## KLaHfZrO6 in #82
r²SCAN results
density: 6.589 g/cm³
mean distance to the nearest neighbour: 2.184 Å
lattice constant a: 5.725 Å
lattice constant c: 8.362 Å
mean distance from the K site to its 8 nearest neighbours: 2.812 Å

## ZnHgSSe in #160, under biaxial strain of -1% in the (0001) plane
GGA-PBEsol results
strain normal to the (0001) plane: 0.814 %

## Ag
LDA results
density of states within about 0.2 eV of the Fermi level: 0.256 states/eV per atom
mean Fermi velocity: 14.46 10⁵ m/s

## TiNb2CN2 in #164
GGA-PBE results
formation energy: -1.1 eV/atom

## KCl, at 3 GPa
MACE-MPA-0 (machine-learned potential) results
volume: 28 Å³/atom
experimental value: KCl (Fm-3m) at ambient pressure: volume = 31.08 Å³/atom (298 K, diffraction)

## ScAlO3 in #156, at 10 GPa
GGA-PBEsol results
calculated smallest direct gap: 4.002 eV

## HfTe2 in P-3m1, on the lattice of PdTe2
PBE+D3(BJ) results
lowest optical phonon at the zone centre (negative if imaginary): 154.9 cm⁻¹

## AlB3As4 in #25
rev-vdW-DF2 results
volume: 20 Å³/atom